Simulation summary

Crystal, Space group, System, Functional, Remark, Result, measured
Al1 Ga6 La1, P4/mmm, -, PET-OMat-S (machine-learned potential), -, G_VRH 13.96 GPa; VRH-averaged elastic modulus E 38.86 GPa; elastic tensor component C11 70.10 GPa; elastic tensor component C12 68.13 GPa; elastic tensor component C13 37.51 GPa; elastic tensor component C33 110.2 GPa, -
Ag1 Li3 Lu4 S8, P3̄m1, -, DFT (r2SCAN), -, directionally averaged hole effective mass (harmonic mean) 0.460 m_e; median optical excitation energy 6.343 eV, -
C₁₄H₂₂CuN₄, P1̄, -, PBEsol+SOC, -, net magnetization 0.0 μ_B/atom, -
Sc8Si, I4/mmm, on the lattice of Hf8Si, HSE12, -, calculated band gap 0.0 eV, -
LiGaMn2O6, R3, no spin, LDA+U, doubtful: it includes the strain energy of another functional's geometry, energy relative to the FM-initialized state 2727 meV per Mn atom, -
Ta3O8, Pmma, +0.75% uniaxial strain along [010], hybrid DFT (HSE06), -, volume per atom 13 Å³/atom, unstrained Ta3O8 (Pmma): volume 13.02 Å³/atom (diffraction)
Mg1 Sc1 Zn1, P4/nmm, -, PET-OMat-S (machine-learned potential), -, heat of formation -0.2 eV per atom, -
Ag1 Au1 Ni1 Sn1, P3m1, under 2.5 GPa pressure, DFT (LDA), -, D(E) averaged from about 0.2 eV below to about 0.2 eV above EF 0.417 states/eV per atom; average Fermi velocity 5.815 10⁵ m/s, -
C₄H₈N₂O₂Se, P1̄, +0.5% (010) biaxial strain, PET-MAD-S 1.6+D3(BJ) (machine-learned potential), -, volume per atom 10 Å³/atom, -
α-elemental nitrogen, Pa3̄, under 2 GPa pressure, DFT (LDA), doubtful: the result may owe much to the strain of another method's geometry, calculated band gap 6.7 eV, "N2 (Pa-3): optical gap 8.5 eV (film, 6 K, VUV absorption)"
Co1 Mo1 Nb1, Cm, under 2.5 GPa pressure, hybrid DFT (HSE06), -, volume per atom 14 Å³/atom, -
Co6 Mn1, C2/m, -, SevenNet-l3i5 (machine-learned potential), -, lowest Γ-point phonon frequency excluding acoustic modes (imaginary reported as negative) 97.29 cm⁻¹, -